DFT-r2SCAN run on Al1 Ge3 O8 (space group Immm, orthorhombic) finished: formation energy per atom = -1.97 eV/atom
DFT-r2SCAN run on Bi2ThO4F2 (space group C2/c) finished: average volume per atom = 15.8 Å3/atom
phonons at Γ and the response to a field (r2SCAN) run on Co3 Ge3 Rh1 Sn3 Te6 (space group R-3, rhombohedral), temperature: 300, bands: hse06, carriers: electrons, doping: 19 finished: static relative permittivity supplied to AMSET = 30.5, effective PO phonon energy ħω_PO = 24 meV
AMSET without the carriers' screening of phonons (r2SCAN's bands fitted to HSE06's, with spin-orbit coupling) run on Cu1 Te2 Y1 (space group P3m1, trigonal), temperature: 900, bands: hse06, carriers: holes, doping: 19 finished: AMSET-calculated hole mobility μh at 900 K = 33 cm²/Vs, μh (AMSET, 900 K, second-best axis) = 30 cm²/Vs, relative contribution of polar optical phonons to hole scattering in the pure crystal at 900 K = 98 %, intrinsic hole–polar-phonon scattering rate at 900 K = 129.1 per ps, hole mobility at p = 10¹⁹ cm⁻³ and 900 K (AMSET) = 31 cm²/Vs, electrical conductivity σ computed with AMSET for 10¹⁹ cm⁻³ hole doping at 900 K = 49 S/cm
DFT-r2SCAN run on C1 N2 Re3 W4 (space group P-6m2, hexagonal) finished: formation energy per atom = -0.20 eV/atom
r2SCAN+U run on Ni2PtO4 (space group Cmmm) finished: mass per unit volume = 8.20 g/cm3, E_compound − E_competing phases = 28 meV per atom
DFT-r2SCAN run on scheelite-type SrMoO4 (space group I41/a) finished: average volume per atom = 14.6 Å3/atom; vs experiment: volume 14.59 Å³/atom (diffraction)
DFT-r2SCAN run on K1 Lu1 Mg6 S8 (space group P-3m1, trigonal), temperature: 300 finished: κL along the highest-κ direction at 300 K (r2SCAN, BTE) = 13.41 W/m·K, direction-averaged phonon thermal conductivity of the isotopically pure crystal at 300 K from the Boltzmann transport equation with r2SCAN = 10.14 W/m·K, fractional four-phonon contribution to the inverse lifetime of heat-carrying phonons at 300 K from Boltzmann transport theory at the r2SCAN level = 10.0 %, Λ50 at 300 K (phonon BTE, r2SCAN) = 31.7 nm, lattice contribution to the thermal conductivity along a at 300 K (Boltzmann transport, r2SCAN functional) = 13.41 W/m·K, r2SCAN lattice thermal conductivity κL in the b direction at 300 K from the phonon Boltzmann equation = 13.41 W/m·K
a fit to the RPA's screening (on r2SCAN's bands) run on ZnAlAsSe (space group R3m) finished: range-separation parameter μ = 1.20 Å⁻¹
r2SCAN+rVV10 run on As1 F6 Hg2 (space group I4/mmm, tetragonal) finished: maximum atomic magnetic moment μ_max = 0.29 Bohr magnetons, Js = 0.00 T, Fermi-level spin polarization magnitude = 0.00 %
r2SCAN+rVV10 run on LuSi3O (space group P-3m1), temperature: 300 finished: κL along the highest-κ direction at 300 K (r2SCAN, BTE) = 21.54 W/m·K, direction-averaged phonon thermal conductivity of the isotopically pure crystal at 300 K from the Boltzmann transport equation with r2SCAN = 16.32 W/m·K, fractional four-phonon contribution to the inverse lifetime of heat-carrying phonons at 300 K from Boltzmann transport theory at the r2SCAN level = 4.6 %, Λ50 at 300 K (phonon BTE, r2SCAN) = 41.6 nm, lattice contribution to the thermal conductivity along a at 300 K (Boltzmann transport, r2SCAN functional) = 21.54 W/m·K, r2SCAN lattice thermal conductivity κL in the b direction at 300 K from the phonon Boltzmann equation = 21.54 W/m·K
r2SCAN+rVV10 run on Ga1 In1 Se3 (space group P3m1, trigonal) finished: shear modulus = 20 GPa, elastic modulus (E) = 51 GPa
evGW0 from r2SCAN run on Ga6 S4 Se4 Te1 (space group Pmmn, orthorhombic) finished: evGW0 direct band gap = 2.37 eV
r2SCAN+rVV10 run on ordered K2Te1.5S1.5 (space group P1, triclinic), (0 0 1) slab finished: surface energy per unit area = 0.30 J/m^2
DFT-r2SCAN run on BaLaY3Si3O13 (space group P-3) finished: average volume per atom = 13.2 Å3/atom
DFT-HSE06 run on As1 K1 Si1 (space group P63mc, hexagonal) finished: theoretical E_gap = 1.25 eV